| Formula | Symmetry | Case | Method | Atomic volume [A^3/atom] | observed |
|---|---|---|---|---|---|
| Na3AsS4 | I-43m | - | DFT-PBEsol | 21.3 | - |
| Na3As-type sodium antimonide | - | +1.5% biaxial strain in the (0001) plane | WC | 30.2 | unstrained Na3Sb (P63/mmc): volume = 29.48 Å³/atom (diffraction) |